{"compound": "Ga2AsBi", "space_group": "R3m", "system": "neutral Ga vacancy (next to 1 As and 3 Bi), 28-atom cell", "method": "LDA", "average outward relaxation of the first-neighbor shell around the defect [Å]": -0.415, "maximum host-atom displacement [Å]": 0.464}
{"compound": "RuIr", "space_group": "R-3m", "system": "(11-20) surface, 5.4 Å film", "method": "LDA", "N(E) within ~0.2 eV of EF [states/eV per atom]": 1.228}
{"compound": "GeSiC", "space_group": "Imm2, No. 44", "method": "GGA-PBEsol", "length of lattice vector a [Å]": 3.373, "unit-cell edge length b [Å]": 3.428, "lattice parameter c [Å]": 14.76, "D_calc [g/cc]": 4.387, "mean nearest-neighbor separation [Å]": 2.044, "closest atom–atom distance [Å]": 1.966}
{"compound": "SrHfNi₂Sb₂", "space_group": "R3m, No. 160", "system": "neutral V_Sr, 24-atom host supercell", "method": "GGA-PBE", "N(E) within ~0.4 eV of EF [states/eV per atom]": 0.256}
{"compound": "Pb3SeTe2", "space_group": "P-3m1", "system": "(10-10) surface, 3.9 Å film", "method": "GGA-PBEsol", "specific surface energy [J m⁻²]": 0.5}
{"compound": "TiSSe", "space_group": "P3m1", "system": "sheet, 1 layer", "method": "MS2", "remark": "doubtful: it includes the strain energy of another functional's geometry", "formation energy per atom [eV atom⁻¹]": -1.3}
{"compound": "CoCuAs₄", "space_group": "P1̄, No. 2", "system": "(110) face, slab thickness = 11.6 Å", "method": "GGA-PBE", "N(E) within ~0.2 eV of EF [states/eV per atom]": 0.532}
{"compound": "AlN", "method": "HSE06@PBE", "calculated minimum direct band gap [eV]": 5.723, "observed": "band gap 6.2 eV (wurtzite, 300 K, direct)"}
{"compound": "Tl₂ClBr", "space_group": "R3̄m, No. 166", "method": "LDA", "calculated E_gap [eV]": 1.8}
{"compound": "MgPbO₂", "space_group": "P4mm, No. 99", "method": "r2SCAN+rVV10", "D_calc [g/cc]": 6.236, "mean nearest-neighbor separation [Å]": 2.127, "mean Mg–neighbor distance (4 nearest neighbors) [Å]": 1.992}
{"compound": "NbN", "space_group": "I41md", "method": "HSE06@PBE", "calculated minimum direct band gap [eV]": 1.223}
{"compound": "SrTl", "space_group": "P4/mmm, No. 123", "system": "Ba_Sr, +2.4% biaxial strain in the (001) plane, 1/16 doping", "method": "GGA-PBEsol", "substitution energy [eV]": 0.1}
{"compound": "WTaSi₄", "space_group": "Cmmm, No. 65", "method": "GGA-PBE", "volume [Å^3/atom]": 14}
{"compound": "HfTiSi₄", "space_group": "F222, No. 22", "system": "(110) face, slab thickness = 4.2 Å", "method": "optB88-vdW", "N(E) within ~0.2 eV of EF [states/eV per atom]": 0.429}
{"compound": "Y2Al3In3N8", "space_group": "R-3m", "method": "TPSS", "harmonic average of the effective mass of holes over crystal directions [m_e]": 0.737}
{"compound": "FePd", "space_group": "R3̄m, No. 166", "method": "r²SCAN", "net magnetic moment μ [μB per atom]": 1.7, "observed": "FePd (alloy, Fm-3m): saturation moment per atom 1.685 μB (magnetic induction)"}
{"compound": "NaBiS₂", "space_group": "R3̄m, No. 166", "system": "(112̄0) face, slab thickness = 16.3 Å", "method": "HSE06@PBE", "calculated E_gap [eV]": 2.3, "observed": "NaBiS2 (alloy, Fm-3m): band gap 1.4 eV (nanostructure, optical absorption)"}
{"compound": "Sc₂Ta₂GaAs", "space_group": "F222, No. 22", "system": "neutral V_As, 36-atom cell, chemical potentials of the pure elements", "method": "r2SCAN+D3(BJ)", "remark": "doubtful: it includes the strain energy of another functional's geometry", "formation energy E_f [eV]": 4.7}
{"compound": "Ga₂B₄GeP₅", "space_group": "P3m1, No. 156", "system": "distant pair", "method": "RPBE+D3", "remark": "doubtful", "pair interaction energy (negative = attractive) [eV]": -0.265}
{"compound": "NbMo", "space_group": "P2/m, No. 10", "system": "(100) face, slab thickness = 3.7 Å", "method": "r²SCAN", "remark": "doubtful: it includes the strain energy of another functional's geometry", "specific surface energy [J m⁻²]": 2.9}
{"compound": "face-centered cubic Co", "method": "r²SCAN", "N(E) within ~0.2 eV of EF [states/eV per atom]": 0.643, "average Fermi velocity [10⁵ m/s]": 5.485, "spin polarization around the Fermi energy [%]": -59.82, "largest on-site spin moment [μ_B]": 1.969, "observed": "Co (cubic close-packed (fcc), nanocrystalline, Fm-3m): ordered moment 1.8 μB (film, 21.6 nm, for Co, 300 K, SQUID magnetometry)"}
{"compound": "Si₂GeSn", "space_group": "R3m, No. 160", "method": "GGA-PBE", "remark": "doubtful: it includes the strain energy of another functional's geometry", "formation energy per atom [eV atom⁻¹]": 0.1}
{"compound": "PtPd₂", "space_group": "P3̄m1, No. 164", "system": "Cu_Pt, substituted fraction x = 1/9", "method": "GGA-PBEsol", "length of lattice vector a [Å]": 2.740, "lattice parameter c [Å]": 6.711, "avg. dopant–NN distance (12 neighbors) [Å]": 2.716, "volume change per atom [%]": -0.773}
{"compound": "Cs₂YAgF₆", "space_group": "Fm3̄m, No. 225", "system": "(110) face, slab thickness = 6.6 Å", "method": "r²SCAN", "mean nearest-neighbor separation [Å]": 2.337, "separation of the film's two opposite outermost atomic planes [Å]": 5.665, "closest atom–atom distance [Å]": 2.094}
{"compound": "FeAsS", "space_group": "P2₁/c, No. 14", "method": "GGA-PBEsol", "calculated minimum direct band gap [eV]": 0.948, "observed": "band gap 0.78 eV"}
{"compound": "GeSiO4", "space_group": "P21", "system": "(100) surface, 4.4 Å film", "method": "PBE+D3(BJ)", "calculated minimum direct band gap [eV]": 4.278}
{"compound": "alpha-VSO₅", "system": "neutral v_O (1-fold site), 28-atom host supercell", "method": "r²SCAN", "average outward relaxation of the first-neighbor shell around the defect [Å]": 0.621, "maximum host-atom displacement [Å]": 0.621}
{"compound": "AlAs", "system": "(110) face, slab thickness = 10.0 Å", "method": "GGA-PBEsol", "electron affinity χ [eV]": 4.7, "observed": "AlAs (zincblende, F-43m): electron affinity 3.5 eV (298 K)"}
{"compound": "MgZnO₂", "space_group": "P4/mmm, No. 123", "method": "GGA-PBEsol", "mean clamped-ion dielectric constant": 4.275, "directionally averaged long-wavelength refractive index": 2.068}
{"compound": "BeCdSn₂P₄", "space_group": "I4̄, No. 82", "system": "Ga_Sn (site 1 of 2), substituted fraction x = 1/8", "method": "GGA-PBE", "calculated widest band gap in the vicinity of the Fermi level [eV]": 0.772, "calculated electronic gap between occupied and empty levels [eV]": 0.000}
{"compound": "Cu2HgZn", "space_group": "Pmmm", "system": "(110) surface, 4.3 Å film", "method": "GGA-PBE", "vacuum work function [eV]": 4.4}
{"compound": "HfZrN₂", "space_group": "C2/m, No. 12", "system": "(010) face, slab thickness = 7.9 Å", "method": "GGA-PBE", "vacuum work function [eV]": 3.9}